## cubic GeMnRhRu (F-43m), -1% biaxial strain in the (001) plane
DFT-PBEsol results
volume per atom: 13.1 Å³ per atom

## rhombohedral CdGeO3 (R-3c)
MACE-MPA-0 (machine-learned potential) results
volume per atom: 10.8 Å³ per atom
measured: CdGeO3 (C2/c): volume = 13.41 Å³/atom (diffraction)

## tetragonal Ag2GaInPt4 (P4/mmm)
MS-B86bl results
DOS within ~0.4 eV of E_F: 0.284 states/eV per atom

## orthorhombic AsKNb2O6 (Amm2), at 6 GPa
WC results
theoretical band-gap energy: 0.00 eV